First-principles data

| crystal | space group | case | measured | functional | remark | result |
|---|---|---|---|---|---|---|
| InAlO3 | Cm | - | - | LDA | - | volume 10.8 Å³ per atom |
| MnSe | R-3m | +2% biaxial strain in the (11-20) plane, other dimensions held | - | PBEsol | doubtful | mean electron mass 1.30 electron masses |
| hafnium zirconium nitride Hf₆ZrN₇ | C2/m | under biaxial strain of +0.8% in the (001) plane | - | PBE | - | volume 11.9 Å³ per atom |
| magnesium tin oxide MgSn₃O₄ | P4mm | - | - | SCAN | - | hole mass (harmonic mean over directions) 0.921 m_e |
| cubic perovskite CsHgF₃ | - | under biaxial strain of +1% in the (001) plane | - | HSE06+D3(BJ) | - | calculated smallest direct gap 4.398 eV |
| NaCl-type cadmium telluride | - | - | CdTe (F-43m): density 5.9 g/cm³ (298 K) | rVV10 | - | density 6.816 g/cm³; mean distance to the nearest neighbour 3.081 Å; lattice constant a 6.161 Å; mean distance from the Cd site to its 3 nearest neighbours 3.081 Å |
| SnGeSSe | - | free-standing 2D crystal | - | PBEsol | - | lattice constant a 3.936 Å; lattice constant b 4.318 Å; mean distance to the nearest neighbour 2.538 Å; height between the outermost atoms 2.637 Å |
| NaNdO2 | I41/amd | on the lattice of NaGdO2 | - | PBE | - | largest spin moment on one atom 2.889 μB |
| Sn₂GeSiO₈ | Imm2 | - | - | SevenNet-l3i5 (machine-learned potential) | - | volume 10.8 Å³ per atom |
| Hf₂TiSe₄Te₂ | P3m1 | under biaxial strain of +2.4% in the (0001) plane | - | rev-vdW-DF2 | doubtful | density of states within about 0.2 eV of the Fermi level 0.169 states/eV per atom |
| zinc-blende titanium monoantimonide | - | - | TiSb (P63/mmc): volume 22.91 Å³/atom (diffraction) | PBEsol | - | volume 29.4 Å³ per atom |
| 2H-tungsten diselenide | - | under biaxial strain of -2% in the (0001) plane | unstrained WSe2 (P63/mmc): highest zone-centre phonon 310 cm⁻¹ (resonant Raman scattering) | PET-OMat-S+D3(BJ) (machine-learned potential) | without LO-TO splitting | top optical phonon 309 cm⁻¹ |
| cubic indium phosphide | F4̄3m | under uniaxial strain of -1% in the [111] direction | - | GFN1-xTB (tight binding) | - | lowest optical phonon at the zone centre (negative if imaginary) 334.4 cm⁻¹ |
| NaGaSSe | P6̄m2 | - | - | PBE+D3(BJ) | - | energy of formation -0.34 eV per atom |
| AgZn intermetallic | P4/mmm | under +3% shear between [110] and [001] | - | LDA+SOC | - | density of states within about 0.2 eV of the Fermi level 0.242 states/eV per atom; mean Fermi velocity 14.31 10⁵ m/s |
| hafnium titanium vanadium oxide HfTiV₂O₈ | Cm | - | - | LDA+U | - | net moment 0.17 μB per atom |